r2SCAN+D3(BJ)-ATM gives Cd₂AgCCl (space group Imma) (Ima2 order) a volume of 18.3 Å³/atom.
rSCAN gives ordered In₀.₂₅Ga₀.₇₅N (space group P3m1) a volume of 12.4 Å³/atom.
GFN1-xTB (tight binding) gives 413 MAX phase AlTi₄N₃ a volume of 10.2 Å³/atom. In experiments on AlTi4N3 (P63/mmc), the volume is 11.33 Å³/atom (diffraction).
GGA-PBE predicts that BiP₄TaO₁₀ (space group Pc) has a volume of 15.5 Å³/atom.
GGA-PBEsol predicts that BAl7N8 (space group Pm) has a volume of 9.9 Å³/atom.
PBE+U gives Eu3Pt4Ge16 (space group I4/mmm) a volume of 21.3 Å³/atom.
GGA-PBEsol predicts that HgPbTe₂ (space group P4/mmm) has a volume of 30.4 Å³/atom.
PBE+U gives AlVO₃ (space group R3c) (no spin) a volume of 9.5 Å³/atom.
r²SCAN predicts that InNa3O2 (space group Pmmm) has a volume of 17.0 Å³/atom.
GGA-PBE gives In₂ZnS₂Se₂ (space group Cmm2) a volume of 26.6 Å³/atom.
MACE-MPA-0+D3(BJ) (machine-learned potential) predicts that ordered W₀.₅Mo₀.₅S₁.₅Se₀.₅ (space group P3m1) (+2% biaxial strain in the (0001) plane) has a volume of 19.0 Å³/atom.
MACE-MPA-0 (machine-learned potential) predicts that BaY2Ta2O9 (space group I4/mmm) (at 4 GPa) has a volume of 13.7 Å³/atom.
GGA-PBE gives TaYSe₄ (space group Cmc2₁) (at 1.5 GPa) a volume of 24.8 Å³/atom.
MACE-MPA-0 (machine-learned potential) gives Ni₃CoSi₈ (space group Cmmm) (+2% biaxial strain in the (001) plane) a volume of 13.5 Å³/atom.
WC predicts that AlAuK₂I₆ (space group P4/mmm) (at 4 GPa) has a volume of 33.5 Å³/atom.
r²SCAN gives vacancy-ordered double perovskite cesium hexabromopalladate a volume of 34.7 Å³/atom.
DFT-LDA gives ordered Si₀.₅Sn₀.₅ (space group I4̄m2) a volume of 20.6 Å³/atom.
GGA-PBEsol gives NaTiNBr (space group R3m) (+1.5% biaxial strain in the (0001) plane) a volume of 16.2 Å³/atom.
GGA-PBE gives Mo₄ZrRuN₆ (space group P3m1) (+1% uniaxial strain along [1-100]) a volume of 10.4 Å³/atom.
EAM (force field) gives Pt (space group Fm-3m) a volume of 15.1 Å³/atom. Experiment gives it a volume of 15.09 Å³/atom (diffraction).
PET-OMat-S (machine-learned potential) predicts that VYSe₄ (space group Cmc2₁) (at 1.5 GPa) has a volume of 23.4 Å³/atom.
MACE-MPA-0 (machine-learned potential) gives Sc₂CO (space group P6̄m2) a volume of 13.8 Å³/atom.
GGA-PBEsol gives α′-Ag3In (space group Pm-3m) a volume of 17.7 Å³/atom. Experiment gives Ag3In (Pm-3m) a volume of 17.79 Å³/atom (diffraction).
GFN1-xTB (tight binding) predicts that AlGa₂As₃ (space group P3m1) (+1.2% biaxial strain in the (0001) plane) has a volume of 23.6 Å³/atom.
DFT-LDA gives ordered Sc₀.₇₅In₀.₂₅N (space group Pm3̄m) a volume of 11.3 Å³/atom.
PET-OMat-S (machine-learned potential) gives Ti2Mo3Co3 (space group Amm2) a volume of 13.9 Å³/atom.
GGA-PBEsol gives Al₃Ga₂InP₆ (space group Pm) a volume of 21.1 Å³/atom.
GGA-PBE gives V6Ni7Si2 (space group Fd-3m) a volume of 12.2 Å³/atom.
BLYP predicts that hafnium dioxide (HfO₂) (space group P4₂/nmc) has a volume of 11.8 Å³/atom. As measured, HfO2 (P21/c) has a volume of 11.53 Å³/atom (diffraction).
r²SCAN predicts that In₃PAs₂ (space group Imm2) has a volume of 27.5 Å³/atom.
GGA-PBE gives AlCa₂Li (space group Fm3̄m) a volume of 27.4 Å³/atom.
GFN1-xTB (tight binding) gives ordered In₀.₅Ga₀.₂₅Al₀.₂₅P (space group R3m) a volume of 23.9 Å³/atom.